| crystal | symmetry | system | observed | theory | remark | result |
|---|---|---|---|---|---|---|
| Co2 Si1 Zn1 | Fm-3m, #225 | (110) facet, film thickness 3.9 Å | - | PBEsol | - | work function 4.89 eV |
| Al4 Co1 Ni3 | Pmmm, #47 | - | - | PBEsol | - | lattice constant a 2.824 Å; lattice constant b 4.053 Å; lattice constant c 8.119 Å |
| NaLi2AsO4 | Pmn21 | Cl substituting for O (site 2 of 3), 1 in 16 | - | HSE06 | - | lattice constant a 6.927 Å; lattice constant b 5.276 Å; lattice constant c 5.322 Å; mean distance from the doped site to its nearest neighbour 2.258 Å; change in volume per atom 5.468 % |
| Se1 Si1 U1 | I4/mmm, #139 | - | - | MS-B86bl | - | density of states within about 0.2 eV of the Fermi level 1.537 states/eV per atom; spin polarisation near the Fermi level 67.95 %; largest spin moment on one atom 1.631 μB |
| P2 Pt4 Sb4 Sr1 | Cc, #9 | - | - | PET-OMat-S (machine-learned potential) | - | volume 22.5 Å³/atom |
| InAl2Sb3 | Cc | - | - | r2SCAN+rVV10 | - | computed widest gap near the Fermi level 1.302 eV; computed gap between filled and empty levels 1.302 eV |
| Ti6PtSn2 | P-62m | - | - | SCAN | - | density of states within about 0.4 eV of the Fermi level 1.002 states/eV per atom |
| Ag3 Al1 | - | thin (11-20)-oriented layer, about 9 Å thick, with zinc in place of the outermost silver | - | r2SCAN | doubtful | density of states within about 0.2 eV of the Fermi level 0.191 states/eV per atom |
| Mg3PtAl3Ge2 | P-62m | (10-10) surface, 17.5 Å film | - | r2SCAN+SOC | - | work function 3.95 eV |
| Mg5 Pd1 | P4/mmm, #123 | - | - | PBEsol | - | bulk modulus 47 GPa |
| L12 TiPd3 | Pm-3m, #221 | - | volume = 13.94 Å³/atom (diffraction) | MACE-MPA-0 (machine-learned potential) | - | volume 15.1 Å³/atom |
| Co1 Rh1 | I4_1/amd, #141 | (110) facet, film thickness 5.1 Å | - | HSE06 | - | work function 4.34 eV |